Simulation summary

When unstrained PbSe (rocksalt, Fm-3m) is measured, the smallest direct gap is 0.29 eV (300 K, direct). Calculations on rock-salt PbSe (space group Fm-3m) (-2.4% [111] uniaxial strain) with N12 yield a calculated E<sub>g</sub>^dir of 0.357 eV.
Calculations on B<sub>2</sub>NP (space group Pmn2<sub>1</sub>) with PBE0 yield a calculated E<sub>g</sub>^dir of 2.402 eV.
When HfO2 (P21/c) is measured, the smallest direct gap is 5.61 eV (monoclinic, powder, 300 K, diffuse reflectance). Calculations on monoclinic HfO2 (space group P21/c) with EV93 yield a calculated E<sub>g</sub>^dir of 4.546 eV.
Calculations on Ba4BiSb3O10 (space group P1) with optB86b-vdW yield a calculated E<sub>g</sub>^dir of 2.016 eV.